Calculated properties

monoclinic Li2Pb2S3 (C2/m) by WC => atomic volume 22.3 Å³ per atom
Sr2MgIr4Ge3 (P-4m2), Li substituting for Mg, 1 in 4 by MACE-MPA-0 (machine-learned potential) => substitutional energy 0.32 eV
monoclinic ordered FrBr0.4I0.6(110) (C2/m), d_slab = 20.3 Å by DFT-PBEsol => surface energy γ 0.18 J m⁻²
rhombohedral Ba2LaTaO6 (R-3), Sn_La, substitution level 1/4 by DFT-HSE06 => computed widest band gap in the vicinity of the Fermi level 1.716 eV, cell spin magnetic moment 1 μ_B, maximum spin magnetic moment on a single atom 0.463 μ_B
Ti3Zn2Ga (P4/mmm) by DFT-PBEsol => average DOS within approximately ±0.2 eV of the Fermi level 0.956 states/eV per atom
In4P2AsSb (P3m1) by r2SCAN0 (remark: doubtful: the k-mesh, or the interpolation on it, may be too coarse) => computed widest band gap in the vicinity of the Fermi level 1.017 eV, computed energy gap between occupied and unoccupied states 1.017 eV
monoclinic BaPt2InSn (P21/m) by r2SCAN+SOC (remark: doubtful: it includes the strain energy of another functional's geometry) => formation energy -0.81 eV/atom
CdSiSb2, (110) slab, ~9 Å thick, indexed on the ordered crystal's axes, outermost Sb replaced by P by DFT-HSE06 => EA 4.28 eV
triclinic ordered ReS0.5Te1.5 (P-1), two-dimensional structure, 2-layer by vdW-DF => ionisation energy 4.80 eV
rhombohedral ordered Mg0.5Cd0.5Te(11-20) (R3m), d_slab = 4.6 Å by DFT (LDA) (remark: doubtful: it includes the strain energy of another functional's geometry) => surface energy γ 0.37 J m⁻²
monoclinic Y2O3 (C2/m) by DFT-HSE06 => bulk modulus B_0 151 GPa; vs expt.: Y2O3 (C-type cubic bixbyite, Ia-3): bulk modulus 147 GPa (powder, high-pressure XRD)
monoclinic ordered Hf0.5Zr0.5S2 (C2/c) by TASK => 50th-percentile optical transition energy 6.015 eV